Computed values

| formula | symmetry | system | experiment | functional | remark | result |
|---|---|---|---|---|---|---|
| D03 trimanganese silicide | - | under biaxial strain of +1% in the (001) plane | unstrained Mn3Si (D0_3, Fm-3m): ordered moment 1.72 μB (for Mn, 4.2 K, C site) | PBEsol | doubtful | density of states within about 0.2 eV of the Fermi level 0.970 states/eV per atom; mean Fermi velocity 1.766 10⁵ m/s; spin polarisation near the Fermi level 75.67 %; largest spin moment on one atom 2.289 μB; energy relative to the unstrained cell 1.834 meV/atom; mean in-plane stress, positive in tension 2.905 GPa |
| Hg2TlAlCl4 | Cm | - | - | r²SCAN | - | mean electron effective mass 0.76 electron masses |
| SrHfP2O8 | P-3m1 | - | - | MACE-MPA-0+D3(BJ) (machine-learned potential) | - | formation energy -3.06 eV per atom |
| CaInSb | P63/mmc | at 2 GPa | - | r²SCAN | - | density of states within about 0.2 eV of the Fermi level 0.459 states/eV per atom |
| ZnAuAg3 | Cm | - | - | PBEsol | - | formation energy -0.06 eV per atom |
| Rb3ErV2O8 | P-3m1 | under biaxial strain of +1.2% in the (11-20) plane | - | PBEsol | not the ground state | strain normal to the (11-20) plane -0.443 % |
| C6H12S2 | P-1 | at 1.5 GPa | - | PET-MAD-S 1.6+D3(BJ) (machine-learned potential) | - | volume 8.9 Å³ per atom |
| RbKAuAs | P21/m | - | - | HSE06 | - | mean distance from the Au site to its 2 nearest neighbours 2.501 Å |
| VMo5Ge2 | P-4m2 | - | - | MACE-MPA-0 (machine-learned potential) | - | shear modulus (Hill average) 102.0 GPa; Young's modulus (Hill average) 268.6 GPa; elastic constant C11 421.1 GPa; elastic constant C12 169.1 GPa; elastic constant C13 156.1 GPa; elastic constant C33 396.6 GPa |
| tetragonal copper cadmium germanium selenide | - | - | - | vdW-DF2 | - | volume 26.5 Å³ per atom |
| Ru9Ni | P-6m2 | under biaxial strain of -2.4% in the (0001) plane | - | GFN1-xTB (tight binding) | - | volume 13.5 Å³ per atom |
| AgIn8Bi2 | C2/m | under biaxial strain of -1.2% in the (100) plane | - | vdW-DF-cx | - | density of states within about 0.4 eV of the Fermi level 0.441 states/eV per atom |
| Zn4S3Te | Pm | - | - | vdW-DF3-opt2 | - | formation energy -0.72 eV per atom |
| PbSrZr2O6 | P4/mmm | 6 GPa | - | PET-OMAD-S (machine-learned potential) | - | volume 13.6 Å³ per atom |
| carbonyl sulfide (COS) | R3m | under biaxial strain of -1% in the (10-10) plane | - | r2SCAN+D3(BJ) | doubtful | hole mass (harmonic mean over directions) 3.559 m_e |
| Cu3SbS4 | P-43m | - | Cu3SbS4 (I-42m): formation enthalpy -248 kJ/mol (powder, 298 K, EMF) | TM | doubtful: it includes the strain energy of another functional's geometry | formation energy -0.19 eV per atom |
| InGa3N3Sb | P3m1 | - | - | LDA | - | volume 16.0 Å³ per atom |
| cubic perovskite BaNbO3 | Pm-3m | at 2 GPa | - | r²SCAN | - | bulk modulus 194 GPa |
| BaPd2Si2 | P4/nmm | - | - | HSEsol | - | density of states within about 0.2 eV of the Fermi level 0.393 states/eV per atom |
| Na2IrF6 | P-31m | -0.5% biaxial strain in the (0001) plane | - | MACE-MPA-0 (machine-learned potential) | - | energy relative to the unstrained cell 0.144 meV/atom; mean in-plane stress, positive in tension -0.326 GPa |
| Zn2Ga3AlIn2 | Immm | - | - | r²SCAN | - | volume 18.8 Å³ per atom |
| Li2AgAsSeS3 | Cm | - | - | PBEsol | - | volume 21.2 Å³ per atom |
| C4H12Br4FeP | F-43m | under biaxial strain of +2% in the (001) plane | - | TASK | - | net magnetic moment 0.23 μB per atom |
| RbPaF6 | Cmme | - | a = 8.048, b = 12.025, c = 5.861 Å (X-ray diffraction, on the paper's own axes) | r2SCAN+D3(BJ) | - | lattice constant a 7.956 Å; lattice constant b 11.05 Å; lattice constant c 6.953 Å; density 4.679 g/cm³; mean distance to the nearest neighbour 2.266 Å; shortest distance from F to its first shell of neighbours 2.116 Å |
| Mg5ZnSe3Te3 | P3m1 | under biaxial strain of +0.75% in the (11-20) plane | - | BLYP | - | volume 31.7 Å³ per atom |
| Au5AgSb | P4/mmm | - | - | HSE06 | - | calculated band gap 0.00 eV |
| WV4C5 | P3m1 | - | - | rMS-RPBEl | - | volume 10.5 Å³ per atom |
| Mg6SiGe3 | Cm | - | - | TASK | - | density of states within about 0.4 eV of the Fermi level 0.242 states/eV per atom |
| Hf2MoMn3 | R-3m | - | - | r²SCAN | doubtful | net magnetic moment 0.65 μB per atom |
| MoSn3S4Se4 | P3m1 | - | - | rev-vdW-DF2 | - | lattice constant a 3.671 Å; lattice constant c 24.06 Å; density 5.300 g/cm³; mean distance to the nearest neighbour 2.613 Å |
| Ta4CoRh | F-43m | - | - | r²SCAN | not the ground state; doubtful | volume 17.0 Å³ per atom |
| RbCdCl2Br | P4/mmm | -1% [001] uniaxial strain | - | r2SCAN0 | - | volume 29.6 Å³ per atom |